Simulation summary

Within GFN1-xTB (tight binding), rock-salt VC (Fm-3m) (remark: without LO-TO splitting) is found to have an ω_max(Γ) of 432 1/cm. LiBiO2 (R-3m) was studied in MACE-MPA-0 (machine-learned potential), where its V/N equals 14.0 A^3/atom. Experimentally, LiBiO2 (Ibam) has a volume of 14.51 Å³/atom (diffraction).